{"compound": "MgCu₅Sn", "space_group": "P4/mmm, No. 123", "method": "r²SCAN", "volume [Å³/atom]": 14.7}
{"compound": "C₈H₃₂N₄O₁₆P₄", "space_group": "I4̄, No. 82", "system": "at 4 GPa", "method": "r²SCAN+D3(BJ)", "volume [Å³/atom]": 7.5}
{"compound": "Cu9AuSn2", "space_group": "P4/mmm", "method": "PBEsol", "density of states within about 0.4 eV of the Fermi level [states/eV per atom]": 0.296, "shear modulus (Hill average) [GPa]": 52.26, "Young's modulus (Hill average) [GPa]": 139.7, "elastic constant C11 [GPa]": 193.9, "elastic constant C12 [GPa]": 107.6, "elastic constant C13 [GPa]": 124.3}
{"compound": "TaMnPt6", "space_group": "P4/mmm", "method": "PBEsol", "magnetic moment [μB/atom]": 0.59}
{"compound": "Sn₄H₆Cl₁₀Ge₄", "space_group": "P1̄, No. 2", "method": "r²SCAN+D3(BJ)", "volume [Å³/atom]": 24.6}
{"compound": "Ge2MoTe4", "space_group": "C2/m", "method": "LDA", "remark": "doubtful: it relaxed to a cell whose proportions differ from the given one's by over 8%", "volume [Å³/atom]": 25.4}
{"compound": "CsInCuSe2", "space_group": "Cmme", "method": "GAM", "remark": "doubtful: it includes the strain energy of another functional's geometry", "formation energy [eV/atom]": -0.23}
{"compound": "LaGa₂", "space_group": "Fd3̄m, No. 227", "method": "r²SCAN", "formation energy [eV/atom]": -0.64, "measured": "LaGa2 (P6/mmm): formation enthalpy = -208 kJ/mol, or -0.717 eV per atom (give or take 0.025, by direct synthesis calorimetry)"}
{"compound": "Pb3BiO6", "space_group": "R-3", "method": "SevenNet-l3i5 (machine-learned potential)", "volume [Å³/atom]": 16.6}
{"compound": "Cr₂Os", "space_group": "Fd3̄m, No. 227", "method": "LDA", "density of states within about 0.2 eV of the Fermi level [states/eV per atom]": 0.758}
{"compound": "CoCu", "space_group": "P3̄m1, No. 164", "method": "EAM (force field)", "elastic constant C11 [GPa]": 220.9, "elastic constant C12 [GPa]": 90.58, "elastic constant C13 [GPa]": 55.49, "elastic constant C33 [GPa]": 258.1, "elastic constant C44 [GPa]": 29.38}
{"compound": "C6H16B2Cl4N2", "space_group": "P-1", "system": "+3% biaxial strain in the (001) plane", "method": "rVV10", "electron effective mass [m_e]": 1.09}
{"compound": "zircon-type ytterbium arsenate", "system": "+3% uniaxial strain along [001]", "method": "PBEsol", "remark": "doubtful", "hole mass (harmonic mean over directions) [m_e]": 2.527}
{"compound": "C₄H₁₁NO₂", "space_group": "P2₁/c, No. 14", "method": "r²SCAN+D3(BJ)", "volume [Å³/atom]": 7.5, "measured": "volume = 7.95 Å³/atom (200 K, diffraction)"}
{"compound": "PuSb", "space_group": "Fm-3m", "method": "HSE06", "remark": "doubtful: it includes the strain energy of another functional's geometry", "energy relative to the Pm-3m structure [meV/atom]": -149.9}
{"compound": "Mn₃B₄", "space_group": "Immm, No. 71", "system": "at 8 GPa", "method": "v2-sregTM", "calculated band gap [eV]": 0.00, "measured": "Mn3B4 (Immm) at ambient pressure: band gap = 0 eV (metallic, no gap)"}
{"compound": "La3Sn4Ge2", "space_group": "C2/m", "method": "r²SCAN", "bulk modulus [GPa]": 59}
{"compound": "PbSnO3", "space_group": "I4/mcm", "method": "DD-PBE0", "calculated smallest direct gap [eV]": 3.528, "measured": "PbSnO3 (Fd-3m): band gap = 2.8 eV (powder, UV-vis diffuse reflectance)"}
{"compound": "Zr₃NiO", "space_group": "Cmcm, No. 63", "system": "-0.5% uniaxial strain along [100]", "method": "PET-MAD-S 1.6 (machine-learned potential)", "energy relative to the unstrained cell [meV/atom]": 0.242, "uniaxial stress, positive in tension [GPa]": -0.938}
{"compound": "C₁₀H₂₄P₂O₄", "space_group": "C2/m, No. 12", "system": "+2% uniaxial strain along [001]", "method": "HSE06+D3(BJ)", "calculated smallest direct gap [eV]": 5.053}
{"compound": "Sc₄PtNi₂Al", "space_group": "R3̄m, No. 166", "system": "-1% biaxial strain in the (0001) plane", "method": "PET-OMAD-S (machine-learned potential)", "volume [Å³/atom]": 16.6}
{"compound": "Si₃C₄", "space_group": "C2/m, No. 12", "method": "HSE06", "electron effective mass [m_e]": 0.39}
{"compound": "C₆H₁₀F₆N₂Si", "space_group": "P2/c, No. 13", "system": "at 8 GPa", "method": "r²SCAN+D3(BJ)", "electron effective mass [m_e]": 1.50}
{"compound": "BaSrScSbO6", "space_group": "R3", "method": "AK13", "remark": "doubtful", "hole mass (harmonic mean over directions) [m_e]": 1.695}